Simulation summary

WO2Cl2 in No. 26
functional: rev-vdW-DF2
lattice constant a: 8.002 Å
lattice constant b: 3.870 Å
lattice constant c: 7.664 Å
density: 4.012 g/cm³
mean distance to the nearest neighbour: 1.997 Å
shortest distance from W to its first shell of neighbours: 1.785 Å
experimental value: WO2Cl2 (orthorhombic): density = 4.67 g/cm³ (298 K)

RuNbS4 in P-6m2
functional: rVV10
volume: 19.1 Å³ per atom

quartz-type GeO2, (11-20) biaxial strain, ε = -0.75%
functional: PBE
strain normal to the (11-20) plane: 0.560 %

ordered HfS0.5Se1.5 in No. 156
functional: LDA
remark: doubtful: the gap is so narrow that the bands may be inverted
hole mass (harmonic mean over directions): 0.232 m_e

WS2, sheet
functional: GLLB-SC
computed band gap: 2.42 eV

Ni2PtFe3 in No. 123
functional: PBEsol
net moment: 1.64 μB per atom

ordered Si0.5Ge0.5 in No. 160
functional: Tersoff (force field)
volume: 21.3 Å³ per atom

Ni3Co3FeGe in No. 99
functional: r2SCAN
density of states within about 0.2 eV of the Fermi level: 0.654 states/eV per atom
spin polarisation near the Fermi level: -58.35 %
largest spin moment on one atom: 2.977 μB

Ge2PBr, freestanding sheet, -1.2% in-plane biaxial strain
functional: PBE
electron affinity: 4.28 eV

NiCoTa2Si2 in No. 160, applied [11-20]–[1-100] shear of +2.25%
functional: PBEsol
mean distance to the nearest neighbour: 2.399 Å
shortest distance from Ta to its first shell of neighbours: 2.394 Å
longest distance from Ta to its first shell of neighbours: 2.440 Å

Co7Mo3Nb3 in No. 160, uniaxially strained by -2% along [0001]
functional: PBE
density of states within about 0.4 eV of the Fermi level: 1.249 states/eV per atom
energy relative to the unstrained cell: 6.679 meV/atom
uniaxial stress, positive in tension: -8.241 GPa

1H-AlCaSi
functional: r2SCAN
volume: 22.4 Å³ per atom

ordered Sn0.25Si0.25Ge0.5 in No. 157, (0001) biaxial strain, ε = -3%
functional: PBEsol
lattice constant a: 6.903 Å
lattice constant c: 6.878 Å
density: 5.126 g/cm³
mean distance to the nearest neighbour: 2.425 Å
shortest distance from Si to its first shell of neighbours: 2.387 Å
longest distance from Si to its first shell of neighbours: 2.507 Å

Ga2Al2P3As in Pm, +1.2% biaxial strain in the (100) plane
functional: PBE+D3(BJ)
remark: doubtful
mean electron mass: 0.39 electron masses

zinc-blende ZnS, (110) biaxial strain, ε = -0.75%
functional: PBEsol
lowest optical phonon at the zone centre (negative if imaginary): 283.9 cm⁻¹
mean electronic relative permittivity: 6.061
long-wavelength refractive index (mean over directions): 2.462
experimental value: unstrained ZnS (sphalerite, F-43m): refractive index = 2.37 (at 589 nm, mineral); unstrained ZnS (zincblende, F-43m): electronic permittivity = 5

Al3Tl3P3SbAs2 in No. 157, under 4 GPa pressure
functional: PET-MAD-S 1.6 (machine-learned potential)
volume: 24.7 Å³ per atom

TiSi in No. 65, uniaxially strained by -2% along [001]
functional: PBEsol
lattice constant a: 3.635 Å
lattice constant b: 4.167 Å
lattice constant c: 3.713 Å
density: 4.485 g/cm³
mean distance to the nearest neighbour: 2.598 Å
shortest distance from Ti to its first shell of neighbours: 2.598 Å
experimental value: unstrained TiSi (yeite, FeB type, Pnma): density = 4.24 g/cm³ (single crystal, calculated from EBSD cell and empirical formula)

Li2Si2O5 in No. 37
functional: PBEsol
lattice constant a: 5.833 Å
lattice constant b: 14.69 Å
lattice constant c: 4.793 Å
density: 2.427 g/cm³
mean distance to the nearest neighbour: 1.687 Å
shortest distance from Si to its first shell of neighbours: 1.591 Å
experimental value: a = 5.807, b = 14.582, c = 4.773 Å (orthorhombic, diffraction, on the paper's own axes), density = 2.454 g/cm³ (orthorhombic)

Co2Ir in No. 140
functional: r2SCAN
net moment: 1.54 μB per atom

hexagonal diamond (C), (10-10) biaxial strain, ε = -3%
functional: RPBE
energy relative to the unstrained cell: 45.94 meV/atom
mean in-plane stress, positive in tension: -41.80 GPa

D022 Al3Ta in No. 139, under 8 GPa pressure
functional: PBEsol
volume: 14.8 Å³ per atom
experimental value: Al3Ta (I4/mmm) at ambient pressure: volume = 15.75 Å³/atom (293 K, diffraction)

MoTe2, freestanding sheet, uniaxial strain ε_xx = +1.5%, x ∥ shortest lattice vector
functional: LDA
work function: 4.72 eV

HfTi5N6 in C2/m, -0.8% biaxial strain in the (010) plane
functional: RPBE
volume: 10.1 Å³ per atom

Ba2TiSnO6 in Fm-3m
functional: MACE-MPA-0 (machine-learned potential)
shear modulus (Hill average): 92.74 GPa
Young's modulus (Hill average): 229.0 GPa
elastic constant C11: 255.3 GPa
elastic constant C12: 88.10 GPa
elastic constant C44: 99.39 GPa
Poisson's ratio (Hill average): 0.235